In experiments on FeSi (P213), the bulk modulus is 184.7 GPa (B20, powder, 300 K, X-ray diffraction in diamond anvil cell). Calculations on naquite (FeSi) with r2SCAN+rVV10 yield a bulk modulus of 202 GPa.

Measurements on Cr2NiO4 (Fd-3m) find a saturation moment per atom of 0.043 μB (spinel). With BEEF-vdW, we obtain for Cr2NiO4 [Fd-3m, no. 227] a net moment of 0.57 μB/atom.

Calculations on GdFe3(BO3)4 [R32] (on the r2SCAN+U structure) with B3LYP yield a calculated least direct gap of 3.72 eV.

When CdTeO3 (Pnma) is measured, the volume is 14.95 Å³/atom (293 K, diffraction). With optB88-vdW, we obtain for β-CdTeO3 [Pnma] a volume of 15.2 Å³/atom.

In the lab, AlNi (Pm-3m) shows a volume of 11.96 Å³/atom (diffraction). Calculations on B2 AlNi with MACE-MPA-0 (a learned potential that was trained on PBE), at its own relaxed structure and not DFT's yield a volume of 12.0 Å³/atom.

Calculations on Ba5(BO3)3F [Pnma] with RPBE yield an energy of formation of -2.77 eV/atom.

When EuS (Fm-3m) is measured, the formation enthalpy is -451.9 kJ/mol (cubic, 298 K). With r2SCAN0, we obtain for rock-salt EuS an energy of formation of -2.51 eV/atom.

Experiment gives InP (F-43m) a C44 of 46 GPa. Calculations on zinc-blende InP [F-43m] with MS2 yield an elastic constant C33 of 96.1 GPa, an elastic constant C44 of 43.1 GPa and an elastic constant C66 of 43.1 GPa.

Calculations on Mo5Ge3 [P6_3/mcm, no. 193] with r2SCANh (remark: in its own antiferromagnetic order) yield a net moment of 0.00 μB/atom.

With RPA, we obtain for InBr [Cmcm] (on the r2SCAN+rVV10 structure) a cohesive energy of 2.59 eV per atom.

With revTPSS, we obtain for Cr2MgO4 [Cmcm, no. 63] an isotropic shear modulus of 99.8 GPa, an isotropic Young's modulus of 256 GPa, an isotropic Poisson's ratio of 0.283, an elastic constant C11 of 352 GPa, an elastic constant C12 of 133 GPa and an elastic constant C13 of 82.8 GPa.

Experiment gives HfGeO4 (I41/a) a bulk modulus of 242 GPa. Calculations on scheelite HfGeO4 with vdW-DF-cx yield a bulk modulus of 235 GPa.

Calculations on lithiophilite (MnLiPO4) with PBE0 (remark: in its own antiferromagnetic order) yield a net moment of 0.00 μB/atom.

Calculations on SnGaKSe4 [I222, no. 23] with r²SCAN yield a volume of 31.8 Å³/atom.

When BiVO4 (I41/a) is measured, a = 5.147, c = 11.722 Å (tetragonal scheelite type). With HSE06+D3, we obtain for tetragonal scheelite BiVO4 [I41/a] a lattice constant a of 5.074 Å and a lattice constant c of 11.517 Å.

Calculations on CaZn2N2 [P-3m1] with r2SCAN-L yield a volume of 12.3 Å³/atom.